{"compound": "Mg3S4Se2Zn3", "space_group": "P3m1", "method": "DFT (PBEsol)", "remark": "without LO-TO splitting", "highest-frequency Γ mode without LO–TO splitting [cm-1]": 396}
{"compound": "K2ScO6Cl", "space_group": "Fm-3m", "method": "DFT (PBEsol)", "Debye temperature from elastic wave velocities [K]": 721.4}
{"compound": "C2Hf2NbTi", "space_group": "Pm", "method": "MACE-MPA-0 (machine-learned potential)", "volume per atom [Å3/atom]": 15}
{"compound": "Hg4MgS4Te", "space_group": "Imm2", "method": "HISS", "computed VBM–CBM gap [eV]": 0.7}
{"compound": "CdLaZnZr", "space_group": "I4/mmm", "method": "WC", "density of states within about 0.2 eV of the Fermi energy [states/eV per atom]": 0.940}
{"compound": "AuBa2P", "space_group": "Fm-3m", "system": "+1.5% biaxial strain in the (111) plane", "method": "r2SCAN meta-GGA", "lattice parameter a [angstrom]": 7.930, "crystallographic density D_x [g/cm³]": 6.698, "⟨d_NN⟩ [angstrom]": 3.370, "minimum distance from Ba to its nearest neighbors [angstrom]": 3.367, "largest Ba–ligand distance in the first coordination shell [angstrom]": 3.456, "strain perpendicular to the (111) plane [%]": -1.187}
{"compound": "löllingite-type As2Ru", "system": "+3% uniaxial strain along [001]", "method": "r2SCAN meta-GGA", "lowest zone-center optical phonon frequency (negative if imaginary) [cm-1]": 132.1, "directionally averaged lattice thermal conductivity κ_L at 300 K [W/(m·K)]": 31.72, "isotopically pure lattice thermal conductivity κ_pure at 300 K, averaged over x, y and z [W/(m·K)]": 34.63, "experiment": "unstrained As2Ru (Pnnm): thermal conductivity 16 W/(m K) (polycrystal, 295 K, laser flash)"}
{"compound": "GaN2Sc", "space_group": "R-3m", "method": "DFT (PBEsol)", "volume per atom [Å3/atom]": 10}
{"compound": "CaLa2Zn", "space_group": "P4/mmm", "system": "-0.8% biaxial strain in the (100) plane", "method": "r2SCAN meta-GGA", "volume per atom [Å3/atom]": 34}
{"compound": "AgGeY", "space_group": "P6_3mc", "method": "DFT (PBEsol)", "remark": "doubtful", "300 K lattice-scattering resistivity in the basal plane [μΩ cm]": 32.02, "ρ_ph(300 K) along c [μΩ cm]": 90.12, "electron-phonon coupling strength λ": 0.102, "electron MFP at 300 K [nm]": 22.94}
{"compound": "Y2SSe2", "space_group": "Immm", "method": "PET-MAD-S 1.6+D3(BJ) (machine-learned potential)", "modulus of rigidity (Hill average) [GPa]": 29.12, "E_VRH [GPa]": 72.50, "Hill-averaged Poisson ratio": 0.245, "longitudinal acoustic velocity (polycrystalline average) [km s⁻¹]": 4.391, "polycrystalline transverse sound velocity [km s⁻¹]": 2.553, "Debye temperature from elastic wave velocities [K]": 279.9}
{"compound": "BaNiO3", "space_group": "Pm-3m", "method": "HSE06 hybrid DFT", "density of states within about 0.4 eV of the Fermi energy [states/eV per atom]": 0.317, "maximum local spin moment [Bohr magnetons]": 1.245}
{"compound": "MgSe2Zn", "space_group": "Pmma", "method": "r2SCAN meta-GGA", "computed VBM–CBM gap [eV]": 2.2}
{"compound": "β-Y2Si2O7", "space_group": "C2/m", "method": "r2SCAN meta-GGA", "average Y-site bond length (6 nearest neighbors) [angstrom]": 2.272}
{"compound": "Hg7S2Se2Te3", "space_group": "R3m", "method": "r2SCAN meta-GGA", "lattice parameter a [angstrom]": 4.441, "cell parameter along the c axis [angstrom]": 76.22, "crystallographic density D_x [g/cm³]": 7.686, "⟨d_NN⟩ [angstrom]": 2.672}
{"compound": "Ti3InC2", "space_group": "P63/mmc", "method": "r2SCAN meta-GGA", "electrical resistivity at 300 K [μΩ cm]": 15}